First-principles data

When orthorhombic Mg₅ZnP₂BiAs (space group Amm2) (on the lattice of Cd5ZnP2BiAs) is calculated with RPBE, the theoretical lowest direct bandgap is 0.609 eV.

When ZrReB4 (space group P-6m2) is calculated with DFT-LDA, the density of electronic states g(E) within roughly 0.4 eV on either side of the Fermi level is 0.296 states/eV per atom.

When Co6Ag (space group P-3m1) is calculated with DFT-LDA (remark: doubtful: it includes the strain energy of another functional's geometry), the formation energy from the elements is 0.19 eV/atom.

When orthorhombic Sc₂InN₃ (space group Immm) (-2% uniaxial strain along [010]) is calculated with PET-OMAD-S+D3(BJ) (machine-learned potential), the mean atomic volume is 11.2 Å3/atom.

We ran GGA-PBE on orthorhombic BaSrCoNiO₅ (space group Pmmm) (-4.5% biaxial strain in the (100) plane) and found that its longest Sr–neighbour distance in the first coordination sphere is 2.707 Å and its out-of-plane strain normal to (100) is 5.089 %.

When ZrTi3Si4 (space group Cmc21) is calculated with GGA-PBEsol, the density of electronic states g(E) within roughly 0.4 eV on either side of the Fermi level is 0.388 states/eV per atom.

We ran TPSS on hexagonal SiO₂ (space group P6₂22) (+1% uniaxial strain along [0001]) (remark: doubtful) and found that its harmonic mean of the directional hole effective masses is 2.613 m₀.

When monoclinic ordered Ge₀.₂₅Si₀.₇₅C (space group Cm) (+2% biaxial strain in the (001) plane) is calculated with GGA-PBE, the mean atomic volume is 11.7 Å3/atom.

When FeSi-type OsSi (space group P213) is calculated with HSE, the theoretical bandgap is 1.14 eV. When it is measured, the band gap is 0.34 eV (cubic FeSi type, 300 K).

When orthorhombic Au₃Ag₃Sn₂ (space group Amm2) (-1.2% biaxial strain in the (001) plane) is calculated with MACE-MPA-0 (machine-learned potential), the E_strain is 1.021 meV/atom and the mean biaxial stress (tension positive) is -0.684 GPa.

We ran GGA-PBE on WC-type TaN (remark: without LO-TO splitting) and found that its highest optical phonon frequency at Γ is 530 cm-1.

When modderite (CoAs) is calculated with r²SCAN, the ΘD (elastic) is 460.1 K. Experimentally, it has a Debye temperature of 397 K (orthorhombic MnP-type, single crystal, calorimetric, heat capacity).

We ran GGA-PBEsol on CrWN2 (space group Pmm2) (-1% uniaxial strain along [010]) and found that its length of lattice vector a is 2.745 Å, its b lattice parameter is 2.746 Å, its cell parameter along the c axis is 4.777 Å, its mass density is 12.17 g/cm3, its ⟨dNN⟩ is 2.088 Å and its d_min(N–first shell) is 2.068 Å.

We ran PBE+D3(BJ) on monoclinic TaPt₃Se₈ (space group P2/m) (+2.4% biaxial strain in the (100) plane) (remark: doubtful: the average over energy may be far from the value at the Fermi level itself, and can even change the other way) and found that its density of electronic states g(E) within roughly 0.4 eV on either side of the Fermi level is 0.385 states/eV per atom.

When cubic Rb₂PbCl₆ (space group Fm-3m) is calculated with HSE06@PBE, the theoretical bandgap is 2.37 eV.

We ran revTPSS on tetragonal Y₂FeAlO₆ (space group P4/mmm) (at 12 GPa) and found that its total magnetic moment per atom is 0.11 Bohr magnetons per atom.

We ran r²SCAN+D3(BJ) on trigonal TaPbS₃Te (space group P3m1) (at 0.5 GPa) and found that its length of lattice vector a is 3.435 Å, its cell parameter along the c axis is 14.20 Å, its mass density is 7.001 g/cm3, its ⟨dNN⟩ is 2.683 Å and its average of the 3 shortest interatomic distances from the Pb site is 2.617 Å.

When trigonal AuPdSn₂ (space group P-3m1) is calculated with GGA-PBE, the formation energy from the elements is -0.35 eV/atom.

When orthorhombic Ru₂Si (space group Pnma) is calculated with GGA-PBEsol, the density of electronic states g(E) within roughly 0.4 eV on either side of the Fermi level is 0.774 states/eV per atom.

We ran PET-MAD-S 1.6 (machine-learned potential) on tetragonal ordered Ta₀.₅Nb₀.₅Ru₃ (space group P4/mmm) and found that its arithmetic mean of the Voigt and Reuss shear moduli is 85.98 GPa, its modulus of elasticity (Hill average) is 230.5 GPa, its elastic stiffness coefficient c11 is 290.9 GPa, its elastic stiffness coefficient c12 is 215.6 GPa, its elastic stiffness coefficient c13 is 216.1 GPa and its elastic stiffness coefficient c33 is 290.2 GPa.

When VO₂(R) is calculated with GGA-PBEsol, the lowest q = 0 optical phonon frequency ν_opt (minus sign if imaginary) is -236.9 cm-1.

When orthorhombic La₃Sc (space group Imm2) (-1.2% uniaxial strain along [010]) is calculated with GGA-PBEsol (remark: doubtful: the average over energy may be far from the value at the Fermi level itself, and can even change the other way), the density of electronic states g(E) within roughly 0.2 eV on either side of the Fermi level is 1.724 states/eV per atom.

When hexagonal ordered PdTe₀.₅Se₀.₅ (space group P-6m2) (at 2 GPa) is calculated with GGA-PBEsol, the length of lattice vector a is 4.245 Å, the cell parameter along the c axis is 17.48 Å, the mass density is 7.658 g/cm3, the ⟨dNN⟩ is 2.499 Å, the d_min(Te–first shell) is 2.451 Å and the longest Te–neighbour distance in the first coordination sphere is 2.582 Å.

When wurtzite CdSe (space group P63mc) (+1.6% biaxial strain in the (11-20) plane) is calculated with GGA-PBE, the E_strain is 3.151 meV/atom and the mean biaxial stress (tension positive) is 1.065 GPa.